## monoclinic Ba4EuAl2Si7 [C2/m, #12]
PBE+U results
largest local spin magnetic moment μ_spin: 6.740 μB

## rhombohedral K4CrPtF12 [R-3m, #166], (0001) plane strained biaxially by +0.5%
HSEsol results
largest local spin magnetic moment μ_spin: 1.721 μB

## trigonal VPtSSe3 [P3m1, #156]
HSE06 results
largest local spin magnetic moment μ_spin: 1.307 μB

## rhombohedral ordered Cd0.5Zn0.5MnTe2 [R3m, #160], -0.8% axial strain in the [11-20] direction
PBE results
largest local spin magnetic moment μ_spin: 4.295 μB
strain energy per atom: 0.255 meV/atom
applied uniaxial stress (σ > 0 for tension): -0.311 GPa

## VNbO4 [I-4m2], spins alternating (001) planes
HSEsol results
largest local spin magnetic moment μ_spin: 1.522 μB

## monoclinic H4MnO2BrCl [Cm, #8]
PBE results
largest local spin magnetic moment μ_spin: 4.112 μB

## CaMn2B2O6 [I4/mcm]
PBE+U results
largest local spin magnetic moment μ_spin: 4.590 μB

## CrVO4-type FePO4
PBEsol results
largest local spin magnetic moment μ_spin: 3.863 μB
lab value: FePO4 (Pnma): ordered moment 4.15 μB (for Fe, at 2 K, by neutron diffraction, on a powder)